DFT results

GaAlP2 (P3m1) was studied in PBE, where its volume equals 21.1 Å³/atom. YAlO3 (Imma) was studied in LAK, where its calculated E<sub>g</sub> (direct) equals 5.081 eV. Within PBEsol, orthorhombic TiFeCoNi (Pmm2, #25) is found to have a net spin moment of 0.82 μB/atom. Within PBEsol, trigonal Cs<sub>4</sub>Au<sub>6</sub>S<sub>5</sub> (P31m, #157) (-0.5% uniaxial strain along [11-20]) is found to have a strain energy of 0.027 meV/atom and a σ<sub>uniaxial</sub> (tensile > 0) of -0.047 GPa. Within AM05, orthorhombic LiNi<sub>3</sub>Cu<sub>3</sub>Ga (Amm2, #38) (on the lattice of LiNi3Cu3Sn) is found to have a DOS within ~0.2 eV of E<sub>F</sub> of 0.578 states/eV per atom. tetragonal FePt<sub>2</sub>Ni (P4/mmm, #123) was studied in PBE, where its volume equals 13.7 Å³/atom. rhombohedral AgSbSSe (R3m, #160) was studied in MACE-MPA-0 (machine-learned potential), where its lowest optical phonon frequency at Γ (imaginary shown as negative) equals 12.55 cm^-1. tetragonal Ga<sub>3</sub>AlSb<sub>4</sub> (P-4m2, #115) was studied in PBEsol, where its volume equals 28.7 Å³/atom. HfN (F-43m) was studied in PBE, where its DOS within ~0.2 eV of E<sub>F</sub> equals 0.314 states/eV per atom and its average Fermi velocity equals 7.512 10⁵ m/s. orthorhombic TlGaTi<sub>2</sub>S<sub>6</sub> (Pmm2, #25) was studied in PBE+rVV10L, where its calculated E<sub>g</sub> (direct) equals 0.446 eV. Within PBEsol, GeSi2C3 (P63mc) (on the lattice of TiSi2C3) is found to have a hole effective mass (harmonic mean over directions) of 0.544 m_0. Within PET-OMat-S (machine-learned potential), rhombohedral MnS (R-3m, #166) (-2.25% biaxial strain in the (0001) plane, other dimensions held) is found to have a highest zone-center phonon frequency of the computed cell of 287.1 cm^-1. Within PBE, rhombohedral MgAg (R-3m, #166) is found to have a volume of 19.0 Å³/atom. Measurements on MgAg (Pm-3m) find a volume of 18.16 Å³/atom (diffraction). Within LDA, TiNbRu4Al2 (Pmm2) is found to have a calculated electronic band gap of 0.00 eV. Within PBE, InN (-2.25% biaxial strain in the (10-10) plane, other dimensions held) (remark: without LO-TO splitting) is found to have a maximum zone-center phonon frequency (no LO-TO splitting) of 572 cm^-1. Measurements on InN (F-43m) find a highest zone-centre phonon of 457 cm⁻¹ (film, Raman scattering). KAl4O6I (P6/mmm) was studied in PBEsol, where its calculated electronic band gap equals 1.63 eV. TiGe (F-43m) was studied in HSE06 (remark: doubtful: the step to a band edge, which was taken from another method's bands, may not hold here), where its calculated electronic band gap equals 0.62 eV. Within PBE, a free-standing 2D crystal of MgCuCl<sub>4</sub> is found to have a lowest optical phonon frequency at Γ (imaginary shown as negative) of -120.1 cm^-1. Within r2SCAN, rhombohedral Mn<sub>3</sub>SnC (R-3m, #166) is found to have a net spin moment of 0.00 μB/atom. Experiment gives Mn3SnC (perovskite, Pm-3m) a saturation moment per atom of 0.42 μB (ferromagnetic, per Mn atom). orthorhombic CoNi<sub>3</sub>Si<sub>8</sub> (Cmmm, #65) (+2% biaxial strain in the (001) plane) was studied in PBE, where its a-axis length equals 7.815 Å, its lattice parameter b equals 11.02 Å, its unit cell dimension c equals 3.766 Å, its ρ equals 4.708 g/cm^3, its mean nearest-neighbor separation equals 2.344 Å and its minimum distance from Co to its nearest neighbors equals 2.326 Å. cubic Ba<sub>2</sub>ZrTiO<sub>6</sub> (Fm-3m, #225) (+0.5% uniaxial strain along [110]) was studied in PBEsol, where its volume equals 13.5 Å³/atom. rhombohedral HfZr<sub>4</sub>N<sub>5</sub> (R-3m, #166) (+3% uniaxial strain along [0001], other dimensions held) was studied in PET-MAD-S 1.6 (machine-learned potential), where its strain energy equals 11.11 meV/atom and its σ<sub>uniaxial</sub> (tensile > 0) equals 9.732 GPa. Within r2SCAN+rVV10, α-quartz SiO2 (P3121) (-0.5% biaxial strain in the (0001) plane) (remark: doubtful) is found to have a hole effective mass (harmonic mean over directions) of 3.382 m_0. Within SCAN, LiCaLaHf3O9 (P3m1) is found to have a calculated electronic band gap of 4.11 eV. Within GW (G0W0 from PBE), trigonal Te (P3<sub>2</sub>21, #154) is found to have a calculated E<sub>g</sub> (direct) of 0.439 eV. Measurements on it find a band gap of 0.33 eV (298 K). Within SevenNet-0 (machine-learned potential), monoclinic Cd<sub>2</sub>SSe (Cc, #9) is found to have a configurational energy (Pmc21 ordering taken as zero) of 2.394 meV/atom. Within PBE, rhombohedral CoNi<sub>3</sub>Si<sub>4</sub> (R3, #146) (-2% biaxial strain in the (0001) plane) is found to have a volume of 11.0 Å³/atom. antifluorite Li<sub>2</sub>Te was studied in PBE, where its volume equals 23.7 Å³/atom. Measurements on it find a volume of 22.93 Å³/atom (diffraction). tetragonal Sr<sub>3</sub>ZrRuO<sub>7</sub> (I4mm, #107) (at 4 GPa) was studied in r2SCAN+D3(BJ), where its DOS within ~0.4 eV of E<sub>F</sub> equals 0.168 states/eV per atom, its spin polarisation near the Fermi level equals -85.58 % and its largest local magnetic moment (spin contribution) equals 1.134 Bohr magnetons. Within vdW-DF-cx, orthorhombic TaRu<sub>3</sub>C<sub>4</sub> (Cmmm, #65) is found to have a DOS within ~0.2 eV of E<sub>F</sub> of 0.637 states/eV per atom. hexagonal V<sub>3</sub>In<sub>9</sub>Si (P6<sub>3</sub>/mmc, #194) was studied in PBE, where its a-axis length equals 8.359 Å and its unit cell dimension c equals 8.989 Å. NbMoN2 (P-3m1) (-1.2% biaxial strain in the (10-10) plane) was studied in PBE, where its DOS within ~0.2 eV of E<sub>F</sub> equals 0.403 states/eV per atom, its average Fermi velocity equals 5.880 10⁵ m/s, its strain energy equals 6.627 meV/atom and its ⟨σ<sub>∥</sub>⟩ (tension positive) equals -8.312 GPa.